DFT-PBEsol gives Hf3Ru4Sb [R-3m] a volume of 16.4 Å³/atom. r²SCAN+SOC predicts that Ge2Hf2Zr [P4/mbm] has a volume of 19.0 Å³/atom. PET-OMAD-S (machine-learned potential) predicts that TlI-type stannous sulfide (biaxial ε_∥ = +3%, (001) plane) has a volume of 23.9 Å³/atom. In experiments on unstrained SnS (Pnma), the volume is 24.19 Å³/atom (diffraction). DFT-PBEsol predicts that beta-cobalt metal has a volume of 10.4 Å³/atom. In experiments on it, the volume is 11.17 Å³/atom (diffraction). DFT-PBEsol gives Hf7Si [I4/mmm] a volume of 20.2 Å³/atom. rev-vdW-DF2 predicts that scandium monosulphide [P63/mmc] has a volume of 17.8 Å³/atom. Measurements on ScS (Fm-3m) find a volume of 17.23 Å³/atom (diffraction). PET-MAD-S 1.6+D3(BJ) (machine-learned potential) predicts that Be5Hg3S7Se [P3m1] (biaxial ε_∥ = +0.8%, (10-10) plane) has a volume of 18.4 Å³/atom. DFT-PBEsol gives ClLaSe [Pnma] a volume of 24.3 Å³/atom. DFT-PBEsol gives Hf3N6Ta2W [P3m1] a volume of 10.8 Å³/atom. TPSS gives FMg6NSi2 [Fm-3m] (biaxial ε_∥ = +1.6%, (111) plane) a volume of 16.2 Å³/atom. DFT-HSE06 predicts that Cs4RbKSb2 [P-6m2] has a volume of 52.7 Å³/atom. DFT-r2SCAN predicts that CdCs2Se3SnTe [Cm] has a volume of 35.9 Å³/atom.